First-principles data

Ti2N [P-31m], (10-11) surface, 12.9 Å film; MACE-MPA-0 (machine-learned potential); surface energy 2.2 J/m²
anticotunnite lithium oxide; rigid-ion Morse (force field); volume 8 Å³ per atom [experimental value: Li2O (Fm-3m): volume = 8.18 Å³/atom (diffraction)]
hexagonal La2O3 [P-3m1], neutral Li interstitial, 30-atom cell; DFT-r2SCAN; largest shift of a host atom 0.387 Å
(110) Si4C surface [#141], 9.9 Å slab; BEEF-vdW (remark: doubtful: it includes the strain energy of another functional's geometry); surface energy 1.2 J/m²
Ba3Sc2ZrO9 [P-3m1], Ti substituting for Sc, 1 in 4; HISS; net spin moment of the cell 3 μB; largest spin moment on one atom 0.534 μB
Ga3Al3Zn2Ti4 [#8]; DFT-HSE06; calculated band gap 0.0 eV
AlScN2 [#6], Si_Al center (site 3 of 4), sublattice concentration 1/8; DFT-r2SCAN; lattice constant a 5.818 Å; lattice constant b 3.308 Å; lattice constant c 10.11 Å; mean distance from the doped site to its 4 nearest neighbours 1.768 Å; change in volume per atom -0.778 %
Ni2Zr5 [#2], neutral Ni_Zr center (site 3 of 3), supercell of 28 atoms; DFT-r2SCAN; mean outward shift of the defect site's first shell of neighbours -0.709 Å; largest shift of a host atom 1.198 Å
BiSn2In9 [#123], neutral v_In center (site 1 of 4), 24 atoms per supercell, pure elements as reference; DFT-PBEsol; defect formation energy 0.5 eV
CrAsSe [#29], neutral v_Cr center, supercell of 24 atoms; PBEsol+DMFT; largest lasting moment of a d shell in the paramagnet 3.391 μB; largest instantaneous moment of a d shell 3.597 μB
Zn2Cd2S3Se [#38]; GW (G₀W₀@r2SCAN); calculated widest gap near the Fermi level 1.940 eV; calculated gap between filled and empty levels 1.940 eV
CuSbS2 (copper antimony disulfide) [#2], Co_Cu center (2-fold site), sublattice concentration 1/8; DFT-HSE06; calculated widest gap near the Fermi level 0.202 eV; calculated gap between filled and empty levels 0.202 eV [experimental value: CuSbS2 (Pnma): optical gap = 1.5 eV (surface oxidised to antimony oxide, optical measurements)]